[PBE0] Pb4(BO3)2(SO4) (P2_1/c, monoclinic): formation energy = -1.70 eV atom⁻¹
[DFT (PBEsol)] CuCd(SeO3)2 (P21/c): atomic volume = 14.2 Å³/atom [experiment: volume 14.13 Å³/atom (293 K, diffraction)]
[HSE06 hybrid DFT] Th3Si2 (P4/mbm, tetragonal): cell length a = 7.849 Å, unit-cell parameter c = 4.188 Å [experiment: a = 7.835, c = 4.154 Å (diffraction)]
[TASK] InPS4 (I-4), on the r2SCAN structure: calculated Eg = 3.48 eV [experiment: band gap 3.44 eV]
[revPBE+D3] WB4 (P6_3/mmc, hexagonal): atomic volume = 8.0 Å³/atom
[BLYP] P-phase NaNbO3 (Pbcm, orthorhombic): atomic volume = 12.6 Å³/atom [experiment: volume 11.88 Å³/atom (diffraction)]
[HSE06 hybrid DFT] Ba2EuSbO6 (Fm-3m, cubic), structure relaxed with r2SCAN+D3 (remark: on the structure from r²SCAN+D3, of the electrons alone, at long wavelengths): refr. index = 1.97, refractive index anisotropy (Δn) = 0.000
[DD-RSH-CAM] jeppeite (K2Ti6O13), geometry: r2SCAN: calculated min. direct gap = 5.92 eV [experiment: band gap 3.5 eV (powder)]
[vdW-DF3-opt2] scheelite CaWO4: longitudinal sound speed = 4.61 km/s, transverse sound velocity = 2.41 km/s, TD = 339 K [experiment: longitudinal speed of sound 4.553 km/s (tetragonal, 295 K, Hill average of measured adiabatic single-crystal elastic constants), transverse speed of sound 2.466 km/s (tetragonal, 293 K, Hill average of measured adiabatic single-crystal elastic constants), Debye temperature 348.1 K (tetragonal, 295 K, from elastic constants, Hill average of single-crystal elastic constants)]
[r2SCAN meta-GGA] Sc2Co (I4/mcm) (remark: in its own antiferromagnetic order): net spin moment = 0.00 μB per atom
[r2SCAN0] double perovskite Cs2NaFeCl6 (remark: in its own antiferromagnetic order): net spin moment = 0.00 μB per atom
[r2SCAN meta-GGA] B2 HfCo (Pm-3m, cubic): atomic volume = 15.8 Å³/atom [experiment: volume 15.84 Å³/atom (diffraction)]